DFT results

When RuNi in P4/mmm is calculated with SevenNet-0 (machine-learned potential), the ΔH<sub>f</sub> is 0.14 eV per atom.
When Ba<sub>2</sub>ReGeO<sub>6</sub> in P-3m1 is calculated with PBE (remark: doubtful: it includes the strain energy of another functional's geometry), the ΔH<sub>f</sub> is -1.94 eV per atom.
When a (110) thin film of Zr<sub>2</sub>PdZn (about 10 Å thick, with Au for the outermost Pd) is calculated with PBEsol, the DOS within ~0.2 eV of E<sub>F</sub> is 1.082 states/eV per atom.
We ran PBEsol on the (110) surface of anatase TiO2 in I41/amd (6.7 Å film) and found that its ⟨d<sub>NN</sub>⟩ is 1.842 Å, its separation of the film's two opposite outermost atomic planes is 5.575 Å and its shortest interatomic distance d<sub>min</sub> is 1.782 Å.
When a freestanding sheet of α-germanium monoselenide (2 layers) is calculated with LDA, the calculated minimum direct band gap is 0.701 eV. As measured, GeSe (Pnma) has a smallest direct gap of 1.52 eV (nanostructure, 4 layers, diffuse reflectance).
We ran r2SCAN on the (100) surface plane of LaCu<sub>2</sub>Si<sub>2</sub> in I4/mmm (8.3 Å film) and found that its DOS within ~0.2 eV of E<sub>F</sub> is 0.446 states/eV per atom.
When a freestanding sheet of stannous sulfate (SnSO<sub>4</sub>) in Pnma (2 layers) is calculated with r2SCAN+rVV10, the electron affinity is 4.16 eV.
When H<sub>O</sub> in CsOs<sub>2</sub>O<sub>6</sub> in I4<sub>1</sub>/amd (1 in 24) is calculated with PBE (remark: doubtful: it includes the strain energy of another functional's geometry), the substitution energy E<sub>sub</sub> is 2.34 eV.
We ran PBEsol on GePb<sub>2</sub>SiC<sub>3</sub>Sn in P1 and found that its volume per atom is 17.8 Å³/atom.
When a freestanding sheet of mackinawite (ferrous sulfide) in P4/nmm (3 layers) is calculated with rVV10 (remark: doubtful), the electron work function is 4.96 eV.
We ran PBEsol on the (110) surface of CoNiSi2 in P4/mmm (7.8 Å film) and found that its DOS within ~0.2 eV of E<sub>F</sub> is 0.578 states/eV per atom.
When the (100) surface of W2MoGe2Si4 in Fmm2 (9.2 Å film) is calculated with r2SCAN+SOC (remark: doubtful: it includes the strain energy of another functional's geometry), the surface energy γ is 2.13 J m-2.
When zinc-blende ZnS in F-43m is calculated with PET-OMAD-S+D3(BJ) (machine-learned potential), the longitudinal sound velocity v<sub>l</sub> (polycrystalline) is 5.385 km/s, the transverse sound velocity v<sub>t</sub> of the polycrystalline aggregate is 2.769 km/s and the Debye temperature from elastic constants is 347.9 K. In the lab, it shows a longitudinal speed of sound of 5.51 km/s (β), a transverse speed of sound of 2.776 km/s (295 K, Voigt-Reuss-Hill average of measured elastic constants) and a Debye temperature of 315 K (zincblende).
We ran PBEsol on Ga<sub>3</sub>Al<sub>2</sub>InSb<sub>6</sub> in Cm (remark: doubtful: the cell and its end members may not have kept one structure) and found that its enthalpy of mixing ΔH<sub>mix</sub> from the Cm end members GaAlSb<sub>2</sub> and GaInSb<sub>2</sub> is 9.019 meV atom⁻¹.
When CaBe2AsP in C2/m is calculated with PET-OMat-S (machine-learned potential), the volume per atom is 17.0 Å³/atom.
We ran HSE06@PBE on a (010) film of InAlN2 (about 12 Å thick (on the ordered crystal's own axes)) and found that its calculated minimum direct band gap is 2.225 eV.
When the (110) surface plane of cubic palladium diselenide (6.6 Å film) is calculated with LDA (remark: doubtful: it includes the strain energy of another functional's geometry), the surface energy γ is 0.78 J m-2.
When Ca<sub>4</sub>Sb<sub>2</sub>Se in P-6m2 is calculated with PBEsol, the compression modulus is 35 GPa.
When neutral V<sub>P</sub> in Ga<sub>3</sub>PAs<sub>2</sub> in P3m1 (24-atom cell) is calculated with PBE+D3(BJ), the calculated HOMO-LUMO energy gap ΔE<sub>HL</sub> is 0.000 eV.
We ran PBEsol on Zr substituting for Ti in TiGeSi in Fdd2 (12.5% Zr) and found that its DOS within ~0.4 eV of E<sub>F</sub> is 0.354 states/eV per atom.
When the (10-10) surface of VTaC2 in R-3m (5.2 Å film) is calculated with PBE, the electron work function is 4.25 eV.
When the (11-20) surface of In2GaAlP4 in P3m1 (6.1 Å film) is calculated with PBE, the E<sub>vac</sub> − E<sub>VBM</sub> is 5.58 eV.
When Al substituting for Si (next to 2 Pd, 4 Pt and 2 Si) in Pt3PdGeSi3 in Pm (16.7% Al) is calculated with LDA, the DOS within ~0.4 eV of E<sub>F</sub> is 0.253 states/eV per atom.
When neutral S<sub>Hg</sub> (site 2 of 2) in Cd<sub>3</sub>Hg<sub>2</sub>S<sub>5</sub> in R3m (30-atom cell, from the pure elements) is calculated with r2SCAN+D4 (remark: doubtful: it includes the strain energy of another functional's geometry), the defect formation enthalpy ΔH<sub>f</sub> is 2.24 eV.